First-principles data

| Crystal | Symmetry | experimental value | Theory | Average volume per atom [Å^3/atom] |
|---|---|---|---|---|
| NaTl2NpS4 | P2/m | - | r²SCAN+rVV10 | 25 |
| Ti6RuSi2 | P-62m | - | DFT (r2SCAN) | 16 |
| ErCuGe | P6_3mc | - | DFT (r2SCAN) | 18 |
| SrCa2AlO | P4/mmm | - | DFT (r2SCAN) | 24 |
| VIr3Al2 | P4/mmm | - | DFT (r2SCAN) | 14 |
| BaZnGa2Al | I-4m2 | - | DFT (r2SCAN) | 22 |
| Co2Ta4Se13 | C2/m | - | r²SCAN+rVV10 | 22 |
| Eu2GdSbO6 | I4/m | - | DFT (r2SCAN) | 14 |
| Ba2Pd4Sb3P | P-4m2 | - | DFT (r2SCAN) | 23 |
| ScTi2Al | Cmcm | - | DFT (r2SCAN) | 19 |
| La9AlGe3S21 | R3 | - | DFT (r2SCAN) | 24 |
| Sc3Co2Zn9 | Immm | - | DFT (r2SCAN) | 15 |
| Y5Pt2Ge5 | C2/m | - | DFT (r2SCAN) | 22 |
| KBaY(BO3)2 | R3m | - | DFT (r2SCAN) | 14 |
| GdFe4P12 | Im-3 | volume = 13.93 Å³/atom (diffraction) | DFT (r2SCAN) | 14 |
| Ca2Rh3PdAs4 | P-4m2 | - | DFT (r2SCAN) | 18 |